When Ba2ZnWO6 in Fm-3m is calculated with PBE+U (remark: of the electrons alone, at long wavelengths), the RI is 2.19 and the birefringence magnitude is 0.000. When C14 Os2La is calculated with RPBE, the volume per atom is 19.7 Å3/atom. When Os2La (Fd-3m) is measured, the volume is 19.29 Å³/atom (diffraction). When sodium metaborate (NaBO2) in R-3c is calculated with PBE, the cell parameter a is 11.986 angstrom and the lattice constant c is 6.594 angstrom. Experimentally, it has a = 11.93, c = 6.46 Å. We ran r²SCAN on rock-salt EuS in Fm-3m and found that its magnetic moment is 3.50 μB/atom. In experiments on it, the saturation moment per atom is 3.44 μB (rock-salt).